crystal & space group & system & theory & result & experiment \\
\hline
BaCu$_3$O$_4$ & Cmmm & vanadium atom occupying a Cu lattice site (site 1 of 2), substitution level 1/12 & PBEsol & length of lattice vector a 5.505 Å; b 10.91 Å; lattice constant c 3.952 Å; avg. dopant–NN distance (4 neighbors) 1.842 Å; relative change in volume per atom 0.867 % & - \\
WC-type RuB & - & - & r²SCAN & length of lattice vector a 2.861 Å; lattice constant c 2.846 Å & a = 2.851, c = 2.855 Å (experimental value quoted from the source's ref. 10) \\
ordered Sn$_{0.4}$Si$_{0.2}$Ge$_{0.4}$ & C2/m & - & r²SCAN & length of lattice vector a 6.696 Å; b 3.840 Å; lattice constant c 8.874 Å; mass per unit volume 6.182 g cm⁻³; mean nearest-neighbour distance 2.721 Å; lattice parameter β (conventional cell) 104.8 degrees & - \\
Ba$_2$YO$_3$F & P4/nmm & Rb atom occupying a Ba lattice site (RbBa) (5-fold site), substitution level 1/8 & r²SCAN & length of lattice vector a 4.370 Å; lattice constant c 13.69 Å; avg. dopant–NN distance (5 neighbors) 2.891 Å; relative change in volume per atom 0.363 % & - \\